Within DFT-r2SCAN, MnSnO3 [R-3] (constrained to the MgSnO3 lattice) is found to have a largest spin moment on one atom of 4.291 μB.

Ag2FeSnS4 [Fmm2] was studied in DFT-HSE06, where its largest spin moment on one atom equals 3.554 μB.

Eu2FeH6 [Fm-3m] ((001) in-plane biaxial strain of +1%) was studied in PBEsol+SOC, where its largest spin moment on one atom equals 6.512 μB and its largest orbital moment on one atom, in size equals 0.385 μB.

Within PBEsol+SOC, CuAgCoBr4 [I-4] is found to have a largest spin moment on one atom of 2.321 μB and a largest orbital moment on one atom, in size of 0.178 μB.

In the lab, unstrained Ni2GeO4 (spinel, Fd-3m) shows an ordered moment of 2.2 μB (for Ni, neutron diffraction). Within mTASK, spinel Ni2GeO4 ((001) in-plane biaxial strain of +1%) is found to have a largest spin moment on one atom of 1.732 μB.

When unstrained CuSeO3 (monoclinic, P21/c) is measured, the ordered moment is 0.46 μB (for Cu, 1.5 K, neutron diffraction). Within BEEF-vdW, CuSeO3 [P-1] (on the lattice of AgSeO3) (remark: doubtful: it relaxed to a cell whose proportions differ from the given one's by over 8%) is found to have a largest spin moment on one atom of 0.539 μB.

Measurements on ScSbNi2O6 (R3) find an ordered moment of 1.87 μB (trigonal corundum-related Ni3TeO6 type, for Ni, 1.7 K, neutron powder diffraction). ScSbNi2O6 [R3] was studied in EV93 (remark: not the ground state), where its largest spin moment on one atom equals 1.607 μB.

Measurements on unstrained Cs2NaFeCl6 (Fm-3m) find an ordered moment of 3.4 μB (for Fe, 1.5 K, neutron powder diffraction). Cs2NaFeCl6 double perovskite (sheared by +1.5% between the [001] and [110] axes) was studied in mBEEF, where its largest spin moment on one atom equals 4.044 μB, its energy relative to the unstrained cell equals 0.236 meV/atom and its shear stress equals 0.200 GPa.

Within r²SCAN+rVV10, AgFeS2 [I-4] is found to have a largest spin moment on one atom of 3.452 μB.

Within r²SCAN+rVV10, NiZrO3 [R-3] is found to have a largest spin moment on one atom of 1.685 μB.

Within LC-ωPBE, Sr2CoZnO2Se2 [P3m1] (-1.5% [11-20] uniaxial strain) (remark: not the ground state) is found to have a largest spin moment on one atom of 2.571 μB.

MoBr3 [C2/m] was studied in DFT-HSE06, where its largest spin moment on one atom equals 2.503 μB.